First-principles data

Calculations on a (100) surface slab of SnPb2S3 (about 8 Å thick ({110} on the underlying cubic axes)) with hybrid DFT (HSE06) yield a theoretical band-gap energy of 1.73 eV. Calculations on the point defect Sn_Al (site 2 of 7) in tetragonal Al11Hf5 in P4mm (1 in 22) with hybrid DFT (HSE06) (remark: doubtful: it includes the strain energy of another functional's geometry) yield an energy of substitution of 0.90 eV. With DFT (PBEsol), we obtain for V substituting for Mo in MoNiP in Pnma (1 in 8) a lattice constant a of 5.751 Å, a lattice parameter b of 3.593 Å, a c lattice constant of 6.921 Å, a mean dopant–neighbour distance over the 15 closest atoms of 2.734 Å and a change in cell volume per atom of -0.679 %. Calculations on tetragonal Sr8Sb5Te in I-4 with N12 yield an electronic DOS in a window of about ±0.4 eV centered on the Fermi energy of 0.542 states/eV per atom. With rVV10, we obtain for Cu substituting for Mg (site 2 of 2) in Mg3Zn5O8 in Fmm2 (1 in 6) a total spin moment ms of the cell of 1 μB and a maximum local spin moment of 0.589 μB. With DFT (r2SCAN), we obtain for a neutral Si-on-Bi antisite in a sheet of SiBiTe3 (30-atom cell) (remark: doubtful) a total spin moment ms of the cell of 0.500 μB and a maximum local spin moment of 0.099 μB. Calculations on monoclinic Tl3SeF(010) surface in P21/m (4.2 Å film) with BEEF-vdW yield an ionization potential of 4.35 eV. Calculations on Zr2Cu in I4/mmm with DFT (PBEsol) yield an electronic DOS in a window of about ±0.2 eV centered on the Fermi energy of 0.609 states/eV per atom and a mean Fermi speed of 4.062 10⁵ m/s. Calculations on Bi substituting for Zn (site 2 of 3) in Zn3Mo2O9 in P21/m (1 in 6) with LDA+U (remark: doubtful: differences from other cells or methods may come from unequal k-meshes, smearings or other settings) yield a maximum local spin moment of 0.364 μB. Calculations on monoclinic MgCaO6 in C2 with hybrid DFT (HSE06) yield a calculated density of 3.099 g/cm3, a nearest-neighbor distance averaged over all atoms of 1.626 Å, an average distance from Ca to its 12 nearest neighbors of 2.605 Å and an average distance from Mg to its 12 nearest neighbors of 2.473 Å. Calculations on tetragonal AlCu2Zr5(100) surface in I4/mmm (10.7 Å film) with DFT (r2SCAN) yield an electronic DOS in a window of about ±0.2 eV centered on the Fermi energy of 0.992 states/eV per atom. Calculations on tetragonal CoTa2 in I4/mcm with MN15-L yield an electronic DOS in a window of about ±0.4 eV centered on the Fermi energy of 0.866 states/eV per atom. Calculations on rhombohedral Zr3C(11-20) surface in R-3m (6.5 Å film) with hybrid DFT (HSE06) yield a theoretical band-gap energy of 0.00 eV. Calculations on hcp erbium with DFT (PBEsol) yield an average volume per atom of 30.7 A^3/atom. As measured, it has a volume of 30.64 Å³/atom (diffraction). With DFT (PBEsol), we obtain for monoclinic SnPb2CaTe4 in P2/m an average volume per atom of 32.5 A^3/atom. With PBE0, we obtain for the point defect N_O in monoclinic OsRb2O2F4 in C2/m (1 in 8) a theoretical largest gap near EF of 2.874 eV, a theoretical ε(lowest unoccupied) − ε(highest occupied) of 2.874 eV, a total spin moment ms of the cell of 1 μB and a maximum local spin moment of 0.889 μB. With DFT (r2SCAN), we obtain for a neutral Cl vacancy (site 1 of 3) in a sheet of AgCoCl3 (20-atom cell) (remark: not the ground state) a distance between the outermost atomic planes of 7.763 Å, a mean outward NN displacement Δr around the defect of 1.055 Å and a displacement d_max of the most displaced host atom of 1.058 Å. Calculations on the neutral point defect Va_Pd (12-fold site) in tetragonal Pd5VAs in P4/mmm (28-atom cell) with DFT (r2SCAN) (remark: doubtful) yield a total spin moment ms of the cell of 8.071 μB. Calculations on the (010) surface of Ti3ZnAl in Cmcm (10.3 Å film) with HSE12 yield a theoretical band-gap energy of 0.00 eV. With hybrid DFT (HSE06), we obtain for the point defect Ge_Rh in CsCl-type rhodium aluminide (1 in 32) an electronic DOS in a window of about ±0.4 eV centered on the Fermi energy of 0.205 states/eV per atom. With hybrid DFT (HSE06), we obtain for tetragonal K4H3F(100) surface in I4/mmm (13.7 Å film) a theoretical direct gap Eg,dir of 3.995 eV. With r2SCAN+D3(BJ), we obtain for the point defect Zr_Nb in tetragonal Al11NbTi4 in P4mm (1 in 4) an electronic DOS in a window of about ±0.4 eV centered on the Fermi energy of 0.397 states/eV per atom. Calculations on tetragonal Pd4TaMg3(110) surface in P4/mmm (6.2 Å film) with MACE-MPA-0 (machine-learned potential) yield a surface formation energy of 1.36 J/m^2. Calculations on a 2D sheet of monoclinic NbMoVS6 in Cm (1 layer) with r2SCAN+D3(BJ) yield a cleavage energy Ecl of 0.49 J/m^2. Calculations on monoclinic Hf2YCa3As6 in C2/m with DFT (r2SCAN) yield a lattice constant a of 6.941 Å, a lattice parameter b of 12.04 Å, a c lattice constant of 7.198 Å, a calculated density of 5.926 g/cm3, a nearest-neighbor distance averaged over all atoms of 2.795 Å and a conventional unit cell angle β of 108.9 degrees. Calculations on the point defect Pd_Ir in L12 Ir3Ti (1 in 24) with r2SCAN-L (remark: doubtful: it includes the strain energy of another functional's geometry) yield an energy of substitution of 0.36 eV. With DFT (r2SCAN), we obtain for orthorhombic ordered Cd0.25Hg0.75S0.5Se0.25Te0.25 in Amm2 an enthalpy of mixing ΔH_mix from the Amm2 end members Cd4S2SeTe and Hg4S2SeTe of 9.887 meV per atom. With DFT (r2SCAN), we obtain for a zinc substitutional on boron (site 1 of 2) in Cd₂B₂O₅ in P1̄ (1 out of 8) an energy of substitution of 5.49 eV. With DFT (r2SCAN), we obtain for the neutral point defect v_Sc in cubic SrSc2O4 (strontium scandate) in Fd-3m (56-atom cell) a theoretical largest gap near EF of 4.291 eV and a theoretical ε(lowest unoccupied) − ε(highest occupied) of 0.000 eV. Calculations on orthorhombic PdRb2F3Br(110) surface in Amm2 (9.0 Å film) with vdW-DF3-opt1 (remark: doubtful: the cells may differ in a second way, such as a distortion that only some of them made, so their differences needn't come from the stated change) yield an electron affinity of 3.67 eV. With r2SCAN+rVV10, we obtain for beta-strontium cyanamide(11-20) surface in R-3m (5.9 Å film) an electron affinity of 1.28 eV. Calculations on the point defect Cd_Zn (site 2 of 2) in monoclinic Zn2SnMgO4 in Cm (1 in 8) with DFT (r2SCAN) yield a theoretical largest gap near EF of 1.485 eV and a theoretical ε(lowest unoccupied) − ε(highest occupied) of 1.485 eV.